molybdite (MoO3)
functional: rVV10
crystallographic density Dx: 4.624 g/cc
mean nearest-neighbor separation: 1.777 Å
a: 14.11 Å
b: 3.715 Å
c: 3.944 Å
shortest distance between molybdenum and a neighbouring atom: 1.691 Å
observed: density 4.7 g/cm³ (298 K), a = 3.97, b = 13.86, c = 3.71 Å (orthorhombic alpha, Pbnm setting, X-ray diffraction, on the paper's own axes)

wurtzite MgTe, under biaxial strain of -4.5% in the (0001) plane
functional: GW (G₀W₀@PBE)
theoretical lowest direct bandgap: 3.535 eV
observed: unstrained MgTe (β, wurtzite, P63mc): band gap 3.49 eV (direct)

Ag2Mg2CS (P4mm)
functional: WC
ΔEf: 0.12 eV per atom

Sn2PtS5Se (Cm)
functional: PBE+D3(BJ)
remark: doubtful: the k-points may have missed a band edge, or a crossing of bands
effective mass of electrons: 0.71 m_0

CdZnSc4O8 (F-43m)
functional: DFT (PBEsol)
K0: 157 GPa

Ga4SeS3 (P3m1)
functional: r²SCAN+D3(BJ)
remark: doubtful: it includes the strain energy of another functional's geometry
ΔEf: -0.79 eV per atom

TaSi2C3 (P3m1)
functional: SevenNet-l3i5 (machine-learned potential)
ΔEf: -0.13 eV per atom

BaVO2S (Pmm2)
functional: rev-vdW-DF2
magnetic moment: 0.16 μB per atom

MnFe2Pd4Ni5 (Pmm2), +2% equibiaxial strain in (001), other strain components zero
functional: r2SCAN meta-GGA
magnetic moment: 1.29 μB per atom

NiO2, atomically thin sheet, strained +1.5% along both in-plane axes
functional: PET-MAD-S 1.6 (machine-learned potential)
energy relative to the unstrained structure: 6.083 meV per atom
average in-plane stress (tensile positive): 2.834 N/m

SnGeP2 (I-42d)
functional: DFT (PBEsol)
cell volume per atom: 21.6 Å^3/atom

InAlBi2 (R-3m), +3% uniaxial strain along [0001]
functional: DFT (PBE)
cell volume per atom: 29.3 Å^3/atom

CrMnIr2B2 (Amm2)
functional: DFT (PBE)
cell volume per atom: 11.0 Å^3/atom

Li2Pt5Zn5 (Cmm2), under biaxial strain of -1% in the (001) plane
functional: DFT (PBEsol)
average DOS within approximately ±0.4 eV of the Fermi level: 0.345 states/eV per atom
energy relative to the unstrained structure: 2.148 meV per atom
mean in-plane stress (negative in compression): -2.137 GPa

Sr3HfZrO7 (I4mm)
functional: DFT (PBEsol)
harmonic mean of the directional hole effective masses: 1.367 m_0

Rb2KNbO8 (I-42m)
functional: GW (G₀W₀@PBE)
theoretical energy band gap: 5.64 eV

Sn3Sb4 (P63/m)
functional: DFT (PBEsol)
remark: doubtful: it includes the strain energy of another functional's geometry
ΔEf: 0.22 eV per atom

WTiO4 (I-4m2), P = 20 GPa
functional: DFT (PBEsol)
average DOS within approximately ±0.2 eV of the Fermi level: 0.239 states/eV per atom

WMoSTe3 (P3m1), +2.4% uniaxial deformation along [1-100]
functional: rev-vdW-DF2
theoretical energy band gap: 0.00 eV

InAlAsP (Pmm2), +1% uniaxial strain along [100]
functional: DFT (PBE)
cell volume per atom: 25.0 Å^3/atom

zincblende SiGe
functional: DFT (PBE)
cell volume per atom: 22.1 Å^3/atom

Ba2FeNbO6 (P4/mmm)
functional: PET-OMat-S (machine-learned potential)
remark: not the ground state; without LO-TO splitting
ω_max(Γ): 659 cm⁻¹

InGaAlP3 (P3m1)
functional: DFT (PBEsol)
harmonic mean of the directional hole effective masses: 0.236 m_0
GH: 41.98 GPa
Hill Young's modulus EH: 106.8 GPa
single-crystal elastic constant C11: 140.2 GPa
single-crystal elastic constant C12: 49.19 GPa

B2 CsBr
functional: PBE+D3(BJ)
theoretical lowest direct bandgap: 4.268 eV
observed: band gap 7.3 eV

CuPt-ordered InGaSb2 (R3m)
functional: CHGNet 0.3.0 (machine-learned potential)
cell volume per atom: 33.1 Å^3/atom

BeZnO2 (P3m1)
functional: HSE06@PBE
theoretical energy band gap: 3.98 eV

tetragonal K2SnBr6
functional: DFT (PBE)
cell volume per atom: 35.5 Å^3/atom

Ag2CuSn (P2_1/m), under biaxial strain of -0.75% in the (010) plane
functional: r2SCAN meta-GGA
average DOS within approximately ±0.2 eV of the Fermi level: 0.242 states/eV per atom
energy relative to the unstrained structure: 0.761 meV per atom
mean in-plane stress (negative in compression): -0.885 GPa

rutile NbO2 (P4_2/mnm)
functional: DFT (PBEsol)
crystallographic density Dx: 5.939 g/cc
mean nearest-neighbor separation: 2.012 Å
a: 4.918 Å
c: 2.888 Å
mean Nb-site bond distance (CN = 6): 2.042 Å
observed: density 5.9 g/cm³ (rutile type), a = 4.84, c = 2.99 Å (rutile type, powder)

Mn3Pd9B5 (P-62m)
functional: DFT (PBE)
cell volume per atom: 12.6 Å^3/atom

HfO2 (P4_2/nmc), +2.4% uniaxial deformation along [001], cell otherwise fixed
functional: HSE06@PBE
theoretical energy band gap: 6.46 eV
observed: unstrained HfO2 (phase not stated): band gap 5.8 eV (approximate)

TiNiCu2Al8 (P422), under biaxial strain of +2.4% in the (110) plane
functional: EAM (force field)
energy relative to the unstrained structure: 2.651 meV per atom
mean in-plane stress (negative in compression): 1.094 GPa